Computed values

Formula	Symmetry	experiment	Theory	V/N [Å³ per atom]
Li2GeSiO5	Cm	-	r2SCAN	14
NaBa(N3)2F	I4/mcm	-	r2SCAN+rVV10	16
K2TeSe4	C2/m	-	r2SCAN+rVV10	30
ordered KSn0.5Ge0.5H3	Pmc2_1	-	r2SCAN+rVV10	17
LiCaCd	Imm2	-	r2SCAN	26
LaScIr2	Fm-3m	-	r2SCAN	20
ordered Mg0.5Zn0.5P	P4/mmm	-	PBEsol	17
Ca2ReH6	Fm-3m	-	r2SCAN	11
KAgI2	I4/mcm	-	PBEsol	33
Ti6PdSb	Pm-3	-	r2SCAN	17
Na2TlAs	Fm-3m	-	r2SCAN	24
BaPd3Zn2	P6/mmm	-	PBEsol	18
GeHCl3	P6_3	-	rev-vdW-DF2	26
BaCuAs	P6_3/mmc	-	r2SCAN+rVV10	25
BaIr2AsP	P31	-	r2SCAN	21
olivine Mg2GeO4	-	Mg2GeO4 (Fd-3m): volume = 10.01 Å³/atom (diffraction)	HSE06	11
Sr2GaNbO6	I4/m	-	r2SCAN	12
SrPdSb	P-6m2	-	r2SCAN+rVV10	27
Ga2Se3	R3m	Ga2Se3 (Cc): volume = 24.56 Å³/atom (diffraction)	r2SCAN+rVV10	23
LiHf2Rh3	P-3m1	-	PBEsol	15
ZrCuSiP	P4/nmm	-	r2SCAN+rVV10	15
KNO3	P6_3/mmc	KNO3 (R3m): volume = 15.53 Å³/atom (298 K, diffraction)	r2SCAN	15
Rb3LuGe3O9	Pnma	-	r2SCAN	18
Li2HfH4	R-3m	-	r2SCAN	9
GaOF	Pmn21	-	r2SCAN	11
La2NBr3	Ibam	-	r2SCAN	28
LiMgGa	P3m1	-	PBEsol	17
SrCoB	P4/nmm	-	r2SCAN+rVV10	19
elpasolite Cs2AgInCl6	-	volume = 28.68 Å³/atom (213 K, diffraction)	HSE06	30
TmTl8	I4/mmm	-	r2SCAN	28
AlSbSe3	Cmc2_1	-	r2SCAN+rVV10	28
Li3Ni5FeO9	C2/m	-	r2SCAN+U	9